Calculated properties

SrMn2Cl6 [P-31m]
functional: GGA-PBEsol
Debye temperature from elastic constants: 239.2 K

Na2LaO6I [R-3], +2% biaxial strain in the (11-20) plane, other dimensions held
functional: r²SCAN
remark: without LO-TO splitting
highest optical phonon frequency at Γ: 730 1/cm

MgPt5 [Cmmm]
functional: GGA-PBEsol
cell volume per atom: 15.0 A^3/atom

AgAu5Zn2 [I4/mmm]
functional: GGA-PBEsol
formation energy from the elements: -0.13 eV/atom

Nb4Co [I4/m], on the lattice of Nb4Rh
functional: GGA-PBEsol
remark: without LO-TO splitting
highest optical phonon frequency at Γ: 242 1/cm

AgMgZnGaS4 [I-4]
functional: HSE
cell volume per atom: 21.5 A^3/atom

YAuTe2 [R-3m]
functional: GGA-PBEsol
remark: without LO-TO splitting
highest optical phonon frequency at Γ: 215 1/cm

Na2TlPS4 [I-42m]
functional: r²SCAN
effective mass of electrons: 1.33 m0

ordered Sr0.5Ca1.5Bi3 [C2]
functional: MACE-MPA-0 (machine-learned potential)
cell volume per atom: 34.5 A^3/atom

KLiO [F-43m]
functional: GGA-PBEsol
lowest optical phonon frequency at Γ (imaginary shown as negative): 161.8 1/cm
ε∞ (isotropic average): 3.269
isotropically averaged refractive index n(λ → ∞): 1.808
birefringence n∥ − n⊥ relative to the optic axis: 0.000

HgZn4SSe4 [R3m], +1% biaxial strain in the (10-10) plane, other dimensions held
functional: HSE
lowest optical phonon frequency at Γ (imaginary shown as negative): 26.98 1/cm

Ca6SiGeO2 [Imm2], at 2 GPa
functional: SevenNet-l3i5 (machine-learned potential)
lowest optical phonon frequency at Γ (imaginary shown as negative): -25.65 1/cm

Be4Br6ICl [P1]
functional: rVV10
remark: doubtful
directionally averaged hole effective mass (harmonic mean): 1.335 m0

ScZr2Al6 [P6/mmm], on the lattice of ScZr2Ga6
functional: r²SCAN
density of states N(E) averaged over approximately EF ± 0.2 eV: 0.371 states/eV per atom

YAgNiB2C [I-4m2]
functional: N12
formation energy from the elements: -0.25 eV/atom

rock-salt InP
functional: HISS
density of states N(E) averaged over approximately EF ± 0.2 eV: 0.406 states/eV per atom
⟨vF⟩: 7.634 10⁵ m/s

AlN [F-43m], +2% biaxial strain in the (001) plane
functional: SCAN
energy relative to the unstrained structure: 7.684 meV atom⁻¹
average in-plane stress (tensile positive): 5.784 GPa

Ta6Mn4CoPd [I4/mmm]
functional: GGA-PBEsol
formation energy from the elements: -0.18 eV/atom

CaRuIrSi2 [I-4m2]
functional: MS1
density of states N(E) averaged over approximately EF ± 0.2 eV: 0.480 states/eV per atom

Ga2Al3P3Sb2 [R3m]
functional: r²SCAN
remark: without LO-TO splitting
highest optical phonon frequency at Γ: 440 1/cm

NiCuZnAl [P4mm]
functional: PET-OMat-S (machine-learned potential)
incompressibility: 131 GPa

hexagonal diamond Si [P63/mmc], -1% biaxial strain in the (11-20) plane
functional: SCC-DFTB (tight binding)
calculated energy band gap: 1.39 eV
experiment: unstrained Si (4-layer polytype, P63/mmc): band gap = 1.2 eV (optical transmission)

Co2PtNi2 [C2/m]
functional: HSE
magnetization M: 1.26 μB per atom

Al4PAs2Sb [R3m]
functional: GGA-PBEsol
remark: without LO-TO splitting
highest optical phonon frequency at Γ: 431 1/cm

orthorhombic NiGe [Pnma], -1% biaxial strain in the (001) plane
functional: HSE
density of states N(E) averaged over approximately EF ± 0.2 eV: 0.195 states/eV per atom
energy relative to the unstrained structure: 2.375 meV atom⁻¹
average in-plane stress (tensile positive): -2.837 GPa

In2P2S2Te3Se3 [P1]
functional: r2SCAN+D4
effective mass of electrons: 0.66 m0

K2Ti2O5 [C2/m]
functional: SevenNet-0 (machine-learned potential)
formation energy from the elements: -2.74 eV/atom

Rh2ZnAl [Fm-3m]
functional: HSE
cell volume per atom: 13.2 A^3/atom

ICl3 [P-1]
functional: HSE06+D3
calculated direct band gap: 2.996 eV

InGaAl2O6 [R-3], -1% uniaxial strain along [0001]
functional: HSE
calculated direct band gap: 5.254 eV

Mo2RhAl9 [P312]
functional: GGA-PBEsol
lowest optical phonon frequency at Γ (imaginary shown as negative): 121.1 1/cm
basal-plane resistivity due to electron-phonon scattering at 300 K: 42.63 uOhm cm
phonon-limited resistivity along the c axis at 300 K: 55.34 uOhm cm
electron-phonon mass enhancement parameter λ: 0.260
electron mean free path at 300 K: 8.199 nm

SnGeSeTe [Pmc21]
functional: SCAN+rVV10
formation energy from the elements: -0.16 eV/atom